Simulation summary

Task: estimate the DFT-PBEsol result for V2TaMoP4 (P-6m2) (-3% biaxial strain in the (0001) plane).
Answer: calculated band gap 0.00 eV

Task: estimate the HSE03 result for monoclinic HfSiC2 (Cm) (remark: doubtful: the k-points may have missed a band edge, or a crossing of bands).
Answer: calculated band gap 1.28 eV

Q: What does DFT-PBE give for TbMn6Sn6 (P6/mmm)?
A: The formation energy per atom is -0.12 eV/atom.

Task: estimate the DFT (LDA) result for monoclinic Ga8P3As5 (P2) (under uniaxial strain of -2.25% in the [100] direction).
Answer: calculated band gap 0.75 eV

Task: estimate the DFT-r2SCAN result for trigonal GeTiO4 (P312).
Answer: electron effective mass 1.92 m0

Task: estimate the DFT-PBE result for monoclinic Zn2InAl3O8 (Cm) (under uniaxial strain of +2% in the [100] direction).
Answer: ΔE vs. the undeformed cell 3.083 meV atom⁻¹ and uniaxial stress (+ tensile, − compressive) 4.784 GPa

Q: What does PBE+D3(BJ) give for orthorhombic Sn2S3Se (Pmc21) (under uniaxial strain of -2% in the [010] direction)?
A: The lattice parameter along the a axis is 3.729 Å, the b is 6.288 Å, the c lattice constant is 11.89 Å, the crystal density is 4.916 g/cm³, the average nearest-neighbour interatomic distance is 2.583 Å and the shortest S–neighbor distance in the first coordination shell is 2.556 Å.

Q: What does WC give for monoclinic Si2COS (Cc) (under uniaxial strain of -0.8% in the [010] direction)?
A: The calculated band gap is 2.55 eV.

Task: estimate the DFT (LDA) result for tetragonal Re2MoO9 (I4/mmm) (I4/mmm-ordered, unlike-pair fraction 56%).
Answer: V/N 13.1 Å3/atom

Q: What does DFT-PBEsol give for monoclinic CuZnW2O8 (P2)?
A: The V/N is 10.8 Å3/atom.

Q: What does DFT-PBE give for tetragonal Li2TiF6 (lithium hexafluorotitanate) (P42/mnm) (remark: without LO-TO splitting)?
A: The highest-frequency Γ mode without LO–TO splitting is 674 1/cm.

Q: What does PBE+U give for tetragonal Zn2MnO4 (P4122)?
A: The V/N is 10.8 Å3/atom.

Q: What does PBE+U give for orthorhombic MgMn2O4 (magnesium manganite) (Fddd)?
A: The lattice parameter along the a axis is 8.172 Å, the b is 8.235 Å and the c lattice constant is 9.425 Å.

Task: estimate the DFT (LDA) result for orthorhombic RuWO5 (Amm2) (-1.5% equibiaxial strain in (100)).
Answer: total density of states (TDOS) at E_F 0.262 states/eV per atom

Task: estimate the DFT-HSE06 result for tetragonal Pb2ZrTiO6 (PZT 50/50) (P4mm).
Answer: calculated band gap 3.79 eV

Task: estimate the DFT-r2SCAN result for monoclinic PtCoGeSi (P21/m).
Answer: calculated band gap 0.00 eV

Q: What does DFT-PBEsol give for a 2D form of MoS2 (molybdenum disulfide)?
A: The lattice parameter along the a axis is 3.140 Å, the average nearest-neighbour interatomic distance is 2.391 Å, the vertical distance between the top and bottom atoms is 3.118 Å, the shortest Mo–neighbor distance in the first coordination shell is 2.391 Å and the longest center-to-vertex distance in the Mo coordination polyhedron is 2.391 Å.

Task: estimate the DFT-PBEsol result for orthorhombic PdAuSn8 (C222) (+1.6% (010) biaxial strain, out-of-plane dimension fixed).
Answer: mean density of states in a window of roughly ±0.2 eV centred on E_F 0.391 states/eV per atom and average in-plane stress (σ_xx + σ_yy)/2 (tensile > 0) 2.197 GPa

Q: What does vdW-DF-cx give for fluorite-type PtGa2 (Fm-3m) (+1.6% equibiaxial strain in (001))?
A: The V/N is 18.0 Å3/atom.
Experiment gives unstrained PtGa2 (Fm-3m) a volume of 17.21 Å³/atom (diffraction).

Q: What does DFT-PBEsol give for tetragonal CoSn2 (cobalt distannide) (I4/mcm)?
A: The V/N is 17.7 Å3/atom.
Experiment gives CoSn2 (I4/mcm) a volume of 18.42 Å³/atom (diffraction).

Task: estimate the optB88-vdW result for monoclinic SnGeC2 (Cm) (+1% (001) biaxial strain, out-of-plane dimension fixed).
Answer: electron effective mass 0.18 m0

Q: What does DFT-r2SCAN give for orthorhombic Ga3InP3Sb (Pmm2)?
A: The formation energy per atom is -0.35 eV/atom.

Task: estimate the GW (G0W0@PBE) result for 1T-hafnium disulfide (+2% (0001) biaxial strain, out-of-plane dimension fixed).
Answer: calculated minimum direct band gap 3.028 eV

Task: estimate the DFT-r2SCAN result for Be5Zr (P6/mmm).
Answer: V/N 10.4 Å3/atom